Calculated properties

Calculations on AlAsO4 (aluminium arsenate) in Cmmm (at a temperature of 300 K) with r²SCAN yield a phonon thermal conductivity (κ_ph) of 50 W/(m·K), a lattice contribution to thermal conductivity in the isotopically pure limit of 50 W/(m·K), a lattice thermal conductivity at a grain size of 100 nm of 26 W/(m·K), a lattice thermal diffusivity of 17 mm²/s, a constant-volume heat capacity of 2.98 MJ/(m³ K) and a heat-capacity-weighted relative anharmonic linewidth (% of phonon frequency) of 0.80.
Calculations on Cu2ZrSe3 in C2/m with r²SCAN+SOC (remark: The undoped crystal's own electrons and holes change the coefficient by 10 μV/K or more up to 10¹⁸ per cm³ at 600 K and up to 10¹⁹ at 900 K, and the second set's often at heavier doping and lower temperature too. Those values, of which some even have their sign reversed, hang on the gap, and on giving electrons and holes the same relaxation time. r2SCAN usually makes a gap too narrow. HSE06 gives these bands a gap of 1.01 eV) yield an undoped conductivity σ divided by scattering time τ at room temperature of 7.3e-05 ×10¹⁸ per Ω m s, an undoped conductivity σ divided by scattering time τ at 600 K of 0.034 ×10¹⁸ per Ω m s and an undoped conductivity σ divided by scattering time τ at 900 K of 0.36 ×10¹⁸ per Ω m s.
Calculations on ZnO2 (zinc peroxide) in Pa-3 with r²SCAN yield a phonon cut-off frequency ν_max of 882 cm^-1, an average phonon frequency of 359 cm^-1, a Debye temperature from the first moment of the phonon density of states of 689 K, a max. phononic bandgap width of 411 cm^-1, a zero-point vibrational energy (ZPVE) of 66.8 meV atom⁻¹ and a constant-volume specific heat capacity at 298 K of 0.592 kJ/(kg K).
In experiments on MgSO4 (Pnma), the formation enthalpy is -1290 kJ/mol, or -2.22 eV/atom (powder, 298.15 K, HCl solution calorimetry by Ko and Daut). With r²SCAN, we obtain for beta-magnesium sulphate an E_f of -2.12 eV atom⁻¹.
Calculations on Ba2CaF8 in Cm with r²SCAN yield a constant-volume specific heat capacity at 298 K of 0.539 kJ/(kg K).
With r²SCAN, we obtain for hcp elemental silver in P63/mmc a critical temperature T_c (Coulomb pseudopotential μ* = 0.10) of 0.00 K and a critical temperature T_c (Coulomb pseudopotential μ* = 0.16) of 0.00 K.
Calculations on Sc2CF2 in P-3m1 with r²SCAN+rVV10 yield a vibrational free energy at 50 K of 61 meV atom⁻¹, a vibrational free energy at 100 K of 60 meV atom⁻¹, a vibrational free energy at 200 K of 53 meV atom⁻¹, a vibrational free energy at 298 K of 37 meV atom⁻¹, a vibrational free energy at 600 K of -47 meV atom⁻¹ and a vibrational free energy at 1000 K of -216 meV atom⁻¹.
With HSE06+SOC, we obtain for electrons in AgPt2S4 in P2/m a S (900 K, doping 1e+18 cm⁻³) of -618 μV/K, a S (900 K, doping 1e+19 cm⁻³) of -428 μV/K, a S (900 K, doping 1e+20 cm⁻³) of -240 μV/K and a S (900 K, doping 1e+21 cm⁻³) of -100 μV/K.
With r²SCAN, we obtain for LiSmP4O12 in C2/c (at a temperature of 600 K) a median free path of the heat carriers of 14 nm, a median speed of heat-carrying phonons of 2.9 km/s and a median phonon lifetime (heat-carrying modes) of 4.2 ps.
With r²SCAN+SOC, we obtain for electrons in the conduction band of Bi2Te3 (bismuth(III) telluride) in Fmm2 (remark: The undoped crystal's own electrons and holes change the coefficient by 10 μV/K or more up to 10¹⁸ per cm³ at 300 K, up to 10¹⁹ at 600 K and up to 10²⁰ at 900 K, and the second set's often at heavier doping and lower temperature too. Those values hang on the gap, and on giving electrons and holes the same relaxation time. r2SCAN usually makes a gap too narrow. HSE06 gives these bands a gap of 0.18 eV) a S (900 K, doping 1e+18 cm⁻³) of -39 μV/K, a S (900 K, doping 1e+19 cm⁻³) of -56 μV/K and a S (900 K, doping 1e+20 cm⁻³) of -113 μV/K.
With r²SCAN, we obtain for CsNa2Cl3·2H2O in C2/c a static dielectric constant κ of 5.9.
With r²SCAN+SOC, we obtain for PrCuPb in P63/mmc (remark: The undoped crystal's own electrons and holes change the coefficient by 10 μV/K or more up to 10²¹ per cm³ at 300 K, up to 10²¹ at 600 K and up to 10²¹ at 900 K, and the second set's often at heavier doping and lower temperature too. Those values, of which some even have their sign reversed, hang on the overlap, and on giving electrons and holes the same relaxation time. r2SCAN can close a real gap. In the DFT code and without spin-orbit coupling, HSE06 gives these bands no gap) an intrinsic S at room temperature of -7 μV/K, an intrinsic S at 600 K of -16 μV/K and an intrinsic S at 900 K of -22 μV/K.
Calculations on holes in LuBi2O4Cl in P4/mmm with r²SCAN+SOC yield a S (300 K, doping 1e+18 cm⁻³) of 556 μV/K, a S (300 K, doping 1e+19 cm⁻³) of 358 μV/K, a S (300 K, doping 1e+20 cm⁻³) of 166 μV/K and a S (300 K, doping 1e+21 cm⁻³) of 78 μV/K.
With r²SCAN+rVV10, we obtain for Mg3MnTe4 in Pmn21 (remark: without LO-TO splitting) a highest phonon wavenumber at q = 0 (without LO–TO splitting) of 269 cm^-1.
Calculations on Si5O(PO4)6 in R-3 (at 600 K) with r²SCAN yield a cubic-to-harmonic force ratio in percent at classical thermal displacements of 16, a percent of heat-carrying phonon scattering due to four-phonon processes of 17 and a percentage contribution of tunneling to thermal conductivity of 23.
With HSE, we obtain for holes in SmOF in R-3m a largest ratio of power factor to scattering time at room temperature of 18 ×10¹⁰ W/(m K² s), a largest ratio of power factor to scattering time at 600 K of 32 ×10¹⁰ W/(m K² s) and a largest ratio of power factor to scattering time at 900 K of 38 ×10¹⁰ W/(m K² s).
With r²SCAN+rVV10, we obtain for Mn3Si2Te6 (manganese silicon telluride) in P-31c (at a temperature of 600 K) a κ_L along a of 0.82 W/(m·K), a lattice thermal conductivity along the b axis of 0.82 W/(m·K) and a κ_L,c of 0.60 W/(m·K).
Calculations on BaZnZr2N4 in Cmcm with HSE06+SOC yield a thermopower S (undoped, a direction, 900 K) of -548 μV/K, an undoped b-axis Seebeck coefficient at 900 K of -604 μV/K and an intrinsic S_cc(900 K) of -195 μV/K.
Calculations on FeTa2S6 in Cm with r²SCAN and r²SCAN+rVV10 yield an optical permittivity ε_opt of 11.7, an ionic part of the relative permittivity of 2.56, a n of 3.43, a n_max − n_min of 1.313, a reflectivity below the band gap of 0.301 and an optical polarizability of 30.9 Å³ per formula unit.
Calculations on SbAsSe3 in P21/m with r²SCAN+SOC (remark: The undoped crystal's own electrons and holes change the coefficient by 10 μV/K or more up to 10¹⁹ per cm³ at 600 K and up to 10²⁰ at 900 K, and the second set's often at heavier doping and lower temperature too. Those values, of which some even have their sign reversed, hang on the gap, and on giving electrons and holes the same relaxation time. r2SCAN usually makes a gap too narrow. HSE06 gives these bands a gap of 0.54 eV) yield an undoped conductivity σ divided by scattering time τ at room temperature of 0.0049 ×10¹⁸ per Ω m s, an undoped conductivity σ divided by scattering time τ at 600 K of 0.33 ×10¹⁸ per Ω m s and an undoped conductivity σ divided by scattering time τ at 900 K of 1.7 ×10¹⁸ per Ω m s.
Calculations on rutile magnesium fluoride (at a temperature of 600 K) with r²SCAN yield a cubic-to-harmonic force ratio in percent at classical thermal displacements of 25, a percent of heat-carrying phonon scattering due to four-phonon processes of 16 and a percentage contribution of tunneling to thermal conductivity of 6.
Calculations on SrCa2Te3 in P-3m1 with r²SCAN+SOC yield an intrinsic S at 900 K of -258 μV/K.
With HSE, we obtain for SnSb2Se5 in P1 an optical permittivity ε_opt of 6.60, a n of 2.57, a n_max − n_min of 0.545, a reflectivity below the band gap of 0.193 and an optical polarizability of 41.3 Å³ per formula unit.
Calculations on NH4AsO2 (ammonium metaarsenite) in P21/c with r²SCAN+rVV10 and r²SCAN yield a dimensionless Fröhlich coupling strength for electrons of 3.09, a stabilisation energy of the electron polaron of 229 meV, a polaron effective mass m*_p (electron) of 2.5 m0, a valence-band Fröhlich constant of 4.57, an E_b (hole polaron) of 340 meV and an average ħω_LO of 71 meV.